First-principles data

NaNi3O6 [C2/m] by r²SCAN => volume per atom 11 Å³/atom
CdUO4 [R-3m] by r2SCAN+rVV10 => volume per atom 12 Å³/atom; vs experiment: CdUO4 (Cmmm): volume = 14.09 Å³/atom (diffraction)
Ca2YPt [P21/c] by r²SCAN => volume per atom 31 Å³/atom
BaIr2B2 [I4/mmm] by r²SCAN => volume per atom 18 Å³/atom
ZrI (zirconium monoiodide) [R-3m] by optB86b-vdW => volume per atom 29 Å³/atom
CoRh3Ir2P3 [Pmmm] by r²SCAN => volume per atom 14 Å³/atom
Li7AlTa2O10 [P-1] by r²SCAN => volume per atom 9 Å³/atom
Y4Ni2CdSn [I4/mcm] by BEEF-vdW => volume per atom 24 Å³/atom